## orthorhombic AlSc<sub>2</sub>N<sub>3</sub> [Immm, #71]
r2SCAN+D3(BJ) results
cell volume per atom: 10 A^3/atom

## orthorhombic SnHfO<sub>4</sub> [Cmmm, #65]
PET-OMat-S (machine-learned potential) results
cell volume per atom: 13 A^3/atom

## Sb2SSeTe [P2_1/m, No. 11]
MACE-MPA-0+D3(BJ) (machine-learned potential) results
cell volume per atom: 28 A^3/atom

## monoclinic Ga<sub>6</sub>TeSe<sub>3</sub>S<sub>2</sub> [Cm, #8]
PBE+D3(BJ) results
cell volume per atom: 24 A^3/atom

## BiSbTe3 [R3m]
DFT-LDA results
cell volume per atom: 32 A^3/atom

## trigonal GaIn<sub>2</sub>As<sub>3</sub> [P3m1, #156]
DFT (PBEsol) results
cell volume per atom: 26 A^3/atom

## tetragonal Sn<sub>2</sub>WHfSi<sub>4</sub>O<sub>16</sub> [P-4m2, #115]
PET-MAD-S 1.6 (machine-learned potential) results
cell volume per atom: 11 A^3/atom

## SnGe2O6 [C2]
rigid-ion Morse (force field) results
cell volume per atom: 18 A^3/atom

## rhombohedral Al<sub>4</sub>In<sub>4</sub>As<sub>3</sub>PSb<sub>4</sub> [R3m, #160]
SevenNet-l3i5+D3(BJ) (machine-learned potential) results
cell volume per atom: 29 A^3/atom

## AgTlTe [Pnma]
DFT (PBE) results
cell volume per atom: 29 A^3/atom
measured: volume 27.63 Å³/atom (diffraction)

## tetragonal ZnBeO<sub>2</sub> [I-42d, #122]
DFT (PBE) results
cell volume per atom: 9 A^3/atom

## monoclinic BiSnSbTe<sub>4</sub> [P2, #3]
PET-OMat-S (machine-learned potential) results
cell volume per atom: 36 A^3/atom

## δ-GaSe
rev-vdW-DF2 results
cell volume per atom: 25 A^3/atom
measured: volume 24.41 Å³/atom (diffraction)

## cubic SrTiO3 [Pm-3m]
revPBE results
cell volume per atom: 13 A^3/atom
measured: volume 11.91 Å³/atom (diffraction)

## hexagonal Rh<sub>3</sub>LuB<sub>2</sub> [P6/mmm, #191]
r2SCAN meta-GGA results
cell volume per atom: 13 A^3/atom

## rock-salt BaS [Fm-3m, #225]
SevenNet-l3i5 (machine-learned potential) results
cell volume per atom: 34 A^3/atom
measured: volume 32.58 Å³/atom (diffraction)